{"compound": "Y6C3Se2S", "space_group": "C2/m", "system": "+1% biaxial strain in the (001) plane", "method": "DFT-r2SCAN", "remark": "without LO-TO splitting", "ω_max(Γ) [cm^-1]": 451}
{"compound": "W2InLuO8", "space_group": "P-3m1, no. 164", "method": "PET-MAD-S 1.6 (machine-learned potential)", "bulk modulus K [GPa]": 32}
{"compound": "NbTi5C3", "space_group": "P31m, no. 157", "method": "DFT (LDA)", "remark": "doubtful: it includes the strain energy of another functional's geometry", "ΔE_f [eV atom⁻¹]": -0.6}
{"compound": "ZnRbCsS", "space_group": "F-43m, no. 216", "method": "PET-OMat-S (machine-learned potential)", "volume per atom [Å³/atom]": 36}
{"compound": "CoRhRu2", "space_group": "P2/m, no. 10", "method": "DFT-PBEsol", "lowest zone-center optical phonon frequency (negative if imaginary) [cm^-1]": 98.87, "electron-phonon coupling constant λ": 0.476, "electronic MFP λ_e (T = 300 K) [nm]": 5.648}
{"compound": "CuKH2", "space_group": "I-42d, no. 122", "method": "DFT-PBEsol", "volume per atom [Å³/atom]": 13}
{"compound": "GaMoNbTi", "space_group": "Cmm2, no. 35", "method": "DFT-r2SCAN", "lattice parameter along the a axis [Å]": 4.631, "b-axis length [Å]": 4.632, "lattice parameter c [Å]": 6.018, "mass per unit volume [g/cm^3]": 7.884, "avg. NN distance r_NN [Å]": 2.744, "average distance from Ti to its 14 nearest neighbors [Å]": 2.935}
{"compound": "anatase-type SnO2", "space_group": "I41/amd, no. 141", "method": "DFT-PBEsol", "remark": "without LO-TO splitting", "ω_max(Γ) [cm^-1]": 725, "experiment": "SnO2 (rutile (cassiterite), P42/mnm): highest zone-centre phonon 773 cm⁻¹ (Raman)"}
{"compound": "CaBiS2Br", "space_group": "C2/m", "method": "GW (G₀W₀@PBE)", "calculated smallest direct gap [eV]": 3.224}
{"compound": "AuBC4N4", "space_group": "P-43m, no. 215", "method": "ωB97X", "volume per atom [Å³/atom]": 19}
{"compound": "VMnAl2", "space_group": "F-43m", "system": "-1% uniaxial strain along [110]", "method": "DFT-HSE06", "lowest zone-center optical phonon frequency (negative if imaginary) [cm^-1]": 167.8}
{"compound": "VTa4C2N3", "space_group": "P3m1, no. 156", "method": "DFT-PBEsol", "remark": "without LO-TO splitting", "ω_max(Γ) [cm^-1]": 698}
{"compound": "Ga2Te5", "space_group": "I4/m, no. 87", "system": "sheared by +3.6% between the [001] and [110] axes", "method": "LDA+SOC", "calculated band gap [eV]": 0.8, "experiment": "Ga2Te5 (I4/m): smallest direct gap 1.36 eV (film, optical absorption corrected for scattering)"}
{"compound": "ZrGe", "space_group": "Cmcm, no. 63", "system": "(001) plane strained biaxially by +1.5%", "method": "DFT-HSE06", "volume per atom [Å³/atom]": 19}
{"compound": "TiCrCN", "space_group": "R3m, no. 160", "system": "pressurized to 7.5 GPa", "method": "DFT-r2SCAN", "net spin moment [μB per atom]": 0.6}
{"compound": "Al4PN3", "space_group": "P-43m, no. 215", "method": "DFT (LDA)", "bulk modulus K [GPa]": 157}
{"compound": "ordered LiTe0.25S0.75", "space_group": "P1, no. 1", "method": "DFT-r2SCAN", "electron effective mass [m_e]": 0.39}
{"compound": "InNb4GeN2", "space_group": "P-6m2, no. 187", "method": "PET-OMat-S (machine-learned potential)", "elastic stiffness coefficient c44 [GPa]": 109.8, "Poisson's ratio (Hill)": 0.305, "v_L (polycrystal) [km s⁻¹]": 5.647, "polycrystalline transverse sound velocity [km s⁻¹]": 2.991, "θ_D^el [K]": 402.1}
{"compound": "MgLiH3", "space_group": "R3c, no. 161", "system": "sheared by +1.5% between the [11-20] and [1-100] axes", "method": "DFT-PBEsol", "lowest zone-center optical phonon frequency (negative if imaginary) [cm^-1]": 199.0, "ε_∞ (isotropic average)": 4.184, "mean long-wavelength refractive index": 2.046}
{"compound": "ordered Cs1.5Rb0.5AuP", "space_group": "Pm, no. 6", "method": "OFR2", "ΔE_f [eV atom⁻¹]": -0.5}
{"compound": "CdPbSSe", "space_group": "R3m, no. 160", "method": "HSE03", "calculated smallest direct gap [eV]": 1.370}
{"compound": "AuS2Br", "space_group": "C2221, no. 20", "method": "rev-vdW-DF2", "lowest zone-center optical phonon frequency (negative if imaginary) [cm^-1]": 34.08}
{"compound": "ordered CsMgP0.5As0.5", "space_group": "P4mm, no. 99", "method": "DFT-PBEsol", "elastic stiffness coefficient c33 [GPa]": 23.05, "elastic stiffness coefficient c44 [GPa]": 13.87, "Poisson's ratio (Hill)": 0.184, "v_L (polycrystal) [km s⁻¹]": 3.362, "polycrystalline transverse sound velocity [km s⁻¹]": 2.093, "θ_D^el [K]": 223.1}
{"compound": "ordered Sr0.5Ca0.5YAu2Zn2", "space_group": "C2/m, no. 12", "system": "(001) plane strained biaxially by -2.4%", "method": "DFT-HSE06", "remark": "doubtful: the average over energy may be far from the value at the Fermi level itself, and can even change the other way", "electronic density of states near the Fermi level (within about 0.4 eV) [states/eV per atom]": 0.515}